First-principles data

## BaCaCu8Sb4 (C2/m)
r2SCAN-L results
remark: doubtful: it includes the strain energy of another functional's geometry
formation energy per atom: -0.2 eV per atom

## MgLi2PbS4 (I-42m)
DFT (PBEsol) results
remark: doubtful
total (electronic + ionic) dielectric constant: 9

## NaPbLaBr6 (P3)
DFT (PBEsol) results
a-axis length: 7.975 Å
unit-cell edge length c: 4.577 Å
theoretical density: 5.589 g/cm³
mean NN distance: 3.035 Å

## α-cristobalite germanium oxide (P41212, tetragonal), -0.8% uniaxial strain along [110]
GW (G0W0@PBEsol) results
computed min. direct gap: 6.004 eV
measured: unstrained GeO2 (rutile, P42/mnm): band gap 4.68 eV

## LiNbPtZn (F-43m, cubic)
DFT (PBEsol) results
computed electronic band gap: 0.4 eV

## Mo3Mn5 (P4/mmm, tetragonal)
PET-OMat-S (machine-learned potential) results
second-order elastic constant C44: 60.11 GPa
Voigt-Reuss-Hill Poisson ratio ν_VRH: 0.342
isotropic aggregate VP: 5.236 km s⁻¹
vt (polycrystal): 2.565 km s⁻¹
Debye temperature from elastic constants: 364.3 K

## aluminum nitride (Fm-3m, cubic), +0.75% uniaxial strain along [001]
DFT (PBEsol) results
cell volume per atom: 8 Å3/atom
measured: unstrained AlN (P63mc): volume 10.43 Å³/atom (diffraction)

## SnGe8Si3 (P3m1, trigonal)
GFN1-xTB (tight binding) results
cell volume per atom: 24 Å3/atom